According to OFR2, ZnTe has a volume per atom of 27.8 Å³/atom. As measured, it has a volume of 28.22 Å³/atom (diffraction). At the PBEsol level, IrNiCuAl (F-43m) shows a softest optical mode frequency at q = 0 (negative if unstable) of 169.6 cm-1, a λ<sub>ep</sub> of 0.141 and a mean free path of electrons at 300 K of 17.51 nm. According to r2SCAN, PbSn<sub>4</sub>SeTe<sub>4</sub> (I4mm) ((100)-plane biaxial strain: +2%) has a c-axis length of 32.70 Å, a ρ of 6.347 g/cm^3, a mean NN distance of 2.970 Å, a min. Te–1NN distance of 2.982 Å, a maximum distance from Te to its first-shell neighbors of 3.743 Å and a lattice strain perpendicular to the (100) planes of -1.269 %. According to HISS, HfZrS<sub>2</sub>Te<sub>2</sub> (Cm) ((100) in-plane biaxial strain of +2%, no out-of-plane cell relaxation) has a calculated bandgap of 0.86 eV. According to OFR2, Sr2Zn4GaSnGe2 (Amm2) has a density of states within about 0.2 eV of the Fermi energy of 0.195 states/eV per atom. At the EV93 level, Ag2AlGaS3Te (P1) shows a direction-averaged optical dielectric constant of 6.379 and a mean long-wavelength refractive index of 2.526. According to PET-OMat-S (machine-learned potential), Y<sub>3</sub>Pd<sub>2</sub>Al (P4/mmm) has a bulk modulus of 77 GPa. At the SOGGA level, Ni<sub>4</sub>MgSb (C2/m) shows a formation energy from the elements of -0.13 eV/atom. According to DD-r2SCANH, vacancy-ordered double perovskite Cs<sub>2</sub>ZrBr<sub>6</sub> has a calculated E<sub>g</sub> (direct) of 5.411 eV. Experimentally, Cs2ZrBr6 (Fm-3m) has an optical gap of 3.76 eV (nanostructure, UV-visible absorption onset). At the HSEsol level, Fr<sub>2</sub>AsOCl<sub>4</sub>F (I4mm) (uniaxial [001] strain of -2.4%) shows a calculated E<sub>g</sub> (direct) of 3.456 eV. According to LDA, CsKCaBrI<sub>3</sub> (Imm2) has a volume per atom of 41.6 Å³/atom. According to r2SCAN, PrAlO<sub>3</sub> (R-3c) has a largest local spin magnetic moment μ<sub>spin</sub> of 1.926 μ_B. At the PBEsol level, KLiNb<sub>2</sub>O<sub>6</sub> (R3m) shows a softest optical mode frequency at q = 0 (negative if unstable) of -51.82 cm-1, a direction-averaged optical dielectric constant of 5.185, a mean long-wavelength refractive index of 2.277 and an optical birefringence (extraordinary minus ordinary) of -0.123. According to HISS, ω-WB<sub>2</sub> (remark: without LO-TO splitting) has an ω<sub>max</sub>(Γ) of 947 cm-1. At the HSE06 level, Mg2V4CN (P-3m1) shows a formation energy from the elements of -0.46 eV/atom. According to HSE06, Co<sub>2</sub>PtPdSi<sub>2</sub> (P4mm) (uniaxial [110] strain of +2.25%) (remark: without LO-TO splitting) has an ω<sub>max</sub>(Γ) of 444 cm-1.